First-principles data

At the HSE06 hybrid DFT level, CaMn2As2 (space group P-3m1) shows a theoretical band gap of 1.00 eV.
Measurements on KCuO (I4/mmm) find a volume of 19.82 Å³/atom (diffraction). According to HSE06 hybrid DFT, KCuO (space group I4/mmm) has a volume of 20.1 Å³/atom.